DFT results

| Compound | Symmetry | Method | Calculated VBM–CBM gap [eV] | experiment |
|---|---|---|---|---|
| GaAl3N4 | #9 | HSE06@PBE | 4.88 | Al0.75Ga0.25N (alloy, wurtzite, P63mc): band gap = 5.25 eV (film, 300 K, deep-UV photoluminescence) |